Computed values

Crystal & Symmetry & Case & Method & Remark & Result & measured \\
\hline
Ge3 O8 Si1 & Immm & - & WC & doubtful: it includes the strain energy of another functional's geometry & formation enthalpy -2.0 eV atom⁻¹ & - \\
calcite-type InBO$_3$ & R-3c & -1% biaxial strain in the (0001) plane & PBEsol & - & lowest zone-centre optic mode frequency (negative when imaginary) 144.1 1/cm; relative permittivity ε$_r$ (electronic contribution, averaged over directions) 3.663; directionally averaged long-wavelength refractive index 1.914; optical birefringence (extraordinary minus ordinary) -0.119 & unstrained InBO3 (R-3c): refractive index 1.7521 (along c, minimum-deviation prism) \\
Al3 B1 N4 & P-43m & +3.6% biaxial strain in the (001) plane, other dimensions held & PET-OMat-S (machine-learned potential) & - & strain-induced change in total energy 35.95 meV/atom; mean in-plane stress σ$_∥$ (positive = tensile) 15.73 GPa & - \\
Hf2 S1 Se3 & P3m1 & -1.5% biaxial strain in the (0001) plane, other dimensions held & B3LYP & - & calculated E$_g$^dir 2.298 eV & unstrained Hf2 S1 Se3 (alloy, P-3m1): band gap 1.35 eV (300 K, optical absorption edge) \\
Fe1 Ni1 Pd1 Pt1 & Pmmm & +1.2% biaxial strain in the (010) plane & EAM (force field) & - & strain-induced change in total energy 1.920 meV/atom; mean in-plane stress σ$_∥$ (positive = tensile) 1.936 GPa & - \\
Al1 La2 O6 Ru1 & Fm-3m & - & LDA & - & electronic DOS in a window of about ±0.2 eV centered on the Fermi energy 0.424 states/eV per atom; spin polarisation near the Fermi level -11.77 %; largest local spin magnetic moment μ$_{spin}$ 0.200 μ_B & - \\
SnFeGe & Ima2 & no spin & PBE & doubtful: it includes the strain energy of another functional's geometry & energy difference E − E(FM start) 196.7 meV per Fe atom & - \\
TiC & Fm-3m & on the lattice of VC & PBEsol & - & electronic DOS in a window of about ±0.2 eV centered on the Fermi energy 0.139 states/eV per atom & - \\